Calculated properties

formula; symmetry; functional; result; experiment
PdO2; P-3m1; HSE; "computed minimum direct energy gap 3.03 eV; computed band gap including spin-orbit coupling 2.59 eV"; -
Ni(BrO3)2; P3; r2SCAN+U; computed minimum direct energy gap 3.71 eV; -
tetragonal Ba1 La1 Sb1 Te1; P4/mmm, #123; r²SCAN; computed minimum direct energy gap 0.38 eV; -
monoclinic ordered Hg₀.₂₅Cd₀.₇₅Sb₀.₇₅As₀.₅P₀.₇₅; P2₁, #4; HSE; "computed minimum direct energy gap 1.15 eV; density 5.53 g/cm3; energy relative to competing phases 70 meV atom⁻¹"; -
orthorhombic Al2 Be1 S6 Si1; Cmc2₁, #36; HSE06+D3; "computed minimum direct energy gap 2.84 eV; density 2.72 g/cm3; energy relative to competing phases 179 meV atom⁻¹"; -
rhombohedral In1 Te1; R3m, #160; HSE; computed minimum direct energy gap 1.02 eV; In1 Te1 (I4/mcm): band gap 0.22 eV (polycrystal, optical absorption)
monoclinic Al1 B1 Hf1 O5; C2/c, #15; HSE; "computed minimum direct energy gap 5.78 eV; computed band gap including spin-orbit coupling 5.77 eV"; -
Cu2MnS2; C2; HSE; computed minimum direct energy gap 1.98 eV; -
β-ZrMo₂O₈; -; HSE; computed minimum direct energy gap 4.03 eV; -
tetragonal Ga2 Ge1 S1; I4̄2d, #122; HSE; "computed minimum direct energy gap 1.47 eV; density 4.55 g/cm3; energy relative to competing phases 20 meV atom⁻¹"; -
tetragonal Be1 Mg1 Te2; I4̄2d, #122; r2SCAN+rVV10; computed minimum direct energy gap 2.47 eV; -
tetragonal Bi1 S4 Tl1; P4/nbm, #125; HSE; computed minimum direct energy gap 1.48 eV; -
trigonal Bi1 Ca1 Mg4 Sb3 Sr1; P3m1, #156; HSE; computed minimum direct energy gap 1.89 eV; -
Li2NiHfO4; P2/m; r2SCAN+U; computed minimum direct energy gap 3.83 eV; -
trigonal Na2 O8 P2 Rb1 Sc1; P3̄m1, #164; HSE; computed minimum direct energy gap 6.33 eV; -
half-Heusler TiNiSn; F4̄3m, #216; HSE; computed minimum direct energy gap 1.59 eV; -